Nb2O2F3 in C2/c, +1% biaxial strain in the (001) plane
functional: PBE
remark: doubtful
density of states within about 0.4 eV of the Fermi level: 0.396 states/eV per atom

Ti6Nb2Si7Ge in Pmmm, +0.75% shear strain between [100] and [010]
functional: LDA
density of states within about 0.4 eV of the Fermi level: 0.615 states/eV per atom

WSe3 in P-42_1m
functional: r2SCAN
density of states within about 0.4 eV of the Fermi level: 0.578 states/eV per atom

CuS in P6_3/mmc, on the lattice of CuSe
functional: PBE+D3(BJ)
density of states within about 0.4 eV of the Fermi level: 0.401 states/eV per atom

NiCoMn2 in Pmmm, +2% biaxial strain in the (001) plane
functional: LDA
density of states within about 0.4 eV of the Fermi level: 1.364 states/eV per atom
largest spin moment on one atom: 2.085 μB

Ni11Ge2Te4 in P4mm
functional: LDA
density of states within about 0.4 eV of the Fermi level: 0.724 states/eV per atom

NaVO2 in C2/m
functional: vdW-DF
density of states within about 0.4 eV of the Fermi level: 0.521 states/eV per atom
largest spin moment on one atom: 1.593 μB
expt.: ordered moment = 0.98 μB (powder, for V)

MoTiZr2Te8 in P2/m
functional: LDA
density of states within about 0.4 eV of the Fermi level: 0.593 states/eV per atom

CrNbW2N4 in P3m1, -1% biaxial strain in the (0001) plane
functional: r2SCAN
density of states within about 0.4 eV of the Fermi level: 0.450 states/eV per atom
energy relative to the unstrained cell: 4.668 meV/atom
mean in-plane stress, positive in tension: -7.848 GPa

W2F5 in Imma
functional: r2SCAN
remark: doubtful: a missing or small moment may come from starting with too little spin, or none
density of states within about 0.4 eV of the Fermi level: 0.835 states/eV per atom

Mo3Ru3Al5 in Cm, +2.4% biaxial strain in the (001) plane, other dimensions held
functional: PBE
density of states within about 0.4 eV of the Fermi level: 0.766 states/eV per atom

NbRu2IrO8 in Imm2, at 2.5 GPa
functional: r2SCAN
density of states within about 0.4 eV of the Fermi level: 0.457 states/eV per atom

GeBi2Ga2Te7 in P3m1
functional: rev-vdW-DF2
remark: doubtful: the average over energy may be far from the value at the Fermi level itself, and can even change the other way
density of states within about 0.4 eV of the Fermi level: 0.389 states/eV per atom

cubic spinel AlV2O4, +4.5% shear strain between [110] and [001]
functional: PBE
density of states within about 0.4 eV of the Fermi level: 0.660 states/eV per atom
energy relative to the unstrained cell: 4.414 meV/atom
shear stress: 3.164 GPa

Re2ZrO8 in P-3m1, on the lattice of ZrMo2O8
functional: r2SCAN
density of states within about 0.4 eV of the Fermi level: 0.423 states/eV per atom

In4Ag6AuCo in Cm
functional: r2SCAN
density of states within about 0.4 eV of the Fermi level: 0.403 states/eV per atom
spin polarisation near the Fermi level: -29.74 %
largest spin moment on one atom: 1.697 μB

CoW4P in P4/mcc, on the lattice of Nb4CoP
functional: PBE
density of states within about 0.4 eV of the Fermi level: 0.614 states/eV per atom

CuAl5Ag in P-6m2
functional: PBE
density of states within about 0.4 eV of the Fermi level: 0.329 states/eV per atom

MoZr2TaB8 in Pmmm
functional: r2SCAN
density of states within about 0.4 eV of the Fermi level: 0.272 states/eV per atom

Hf3Zr5N8 in P3m1
functional: r2SCAN
density of states within about 0.4 eV of the Fermi level: 0.247 states/eV per atom
energy relative to the P-6m2 order with 38% unlike pairs: 0.832 meV/atom

TiSn3Se8 in P2/m, +0.75% biaxial strain in the (100) plane
functional: r²SCAN+D3(BJ)
density of states within about 0.4 eV of the Fermi level: 0.217 states/eV per atom
energy relative to the unstrained cell: 1.103 meV/atom
mean in-plane stress, positive in tension: 0.888 GPa

Hf3Zr4N7 in C2/m, +3% biaxial strain in the (001) plane, other dimensions held
functional: PBEsol
density of states within about 0.4 eV of the Fermi level: 0.315 states/eV per atom
energy relative to the unstrained cell: 38.83 meV/atom
mean in-plane stress, positive in tension: 16.91 GPa

Ni3RuSi8 in C2/m
functional: PBE
density of states within about 0.4 eV of the Fermi level: 0.218 states/eV per atom

Ti2WNbO8 in Imm2
functional: PBE
density of states within about 0.4 eV of the Fermi level: 0.596 states/eV per atom